r2SCAN predicts that tetragonal Ga1 Ge1 Mo1 (I4mm) has a ΔHf of -0.04 eV atom⁻¹. r2SCAN+rVV10 predicts that tetragonal Ba1 Be1 S2 (I-4m2) has a ΔHf of -1.65 eV atom⁻¹. r2SCAN predicts that rhombohedral S2 Th1 Y1 (R-3m) has a ΔHf of -2.14 eV atom⁻¹. r2SCAN predicts that orthorhombic Ba1 Ga1 O1 Sb1 (Cmcm) has a ΔHf of -1.49 eV atom⁻¹. r2SCAN gives hexagonal C1 Ir3 Zr5 (P63/mcm) a ΔHf of -0.84 eV atom⁻¹. HSE06 gives monoclinic ordered K0.5Na0.5BO2 (C2) a ΔHf of -2.33 eV atom⁻¹. r2SCAN predicts that hexagonal As1 Au1 Ca1 (P-62m) has a ΔHf of -0.93 eV atom⁻¹. r2SCAN predicts that cubic B2 Ca3 N4 (Pm-3m) has a ΔHf of -1.33 eV atom⁻¹. Measurements on B2 Ca3 N4 (phase not stated) find a formation enthalpy of -1062.1 kJ/mol (298 K, oxide melt solution calorimetry). r2SCAN gives hexagonal B5 Nb3 (P-62m) a ΔHf of -0.75 eV atom⁻¹. r2SCAN+rVV10 predicts that tetragonal Br4 Rb2 Sn1 (P4/mmm) has a ΔHf of -1.36 eV atom⁻¹. r2SCAN+rVV10 gives Rb2SCl6 (Fm-3m) a ΔHf of -1.28 eV atom⁻¹. r2SCAN gives α-gallium oxyhydroxide a ΔHf of -1.71 eV atom⁻¹. Experiment gives it a formation enthalpy of -705.1 kJ/mol (powder, from solubility measurements and heat-capacity entropy).